DFT results

* Hf2ZrVN4 [Pmmm]: TM (remark: doubtful: the run may have ended in a false, metastable or unconverged electronic or spin state) net magnetization 0.0 Bohr magnetons per atom
* HfSi3O8 [C2/m]: PET-OMAD-S (machine-learned potential) average volume per atom 9 Å3/atom
* BiSeCl [R3m]: DD-PBE0 theoretical smallest valence-to-conduction band gap at the same k-point 1.973 eV
* CaHgO2 [R-3m]: r2SCANh theoretical band gap Eg 3.5 eV
* MgYCu3Ag [R3m]: r2SCAN-L formation enthalpy -0.2 eV atom⁻¹
* InN, uniaxial strain ∥ [11-20]: -0.8%: HSE06 average volume per atom 15 Å3/atom; vs expt.: unstrained InN (P63mc): volume = 15.39 Å³/atom (diffraction)
* L21 HfPd2Sn: optB86b-vdW formation enthalpy -0.7 eV atom⁻¹
* CuGaI4 [I-4], external pressure of 2 GPa: r2SCAN+SOC theoretical band gap Eg 1.6 eV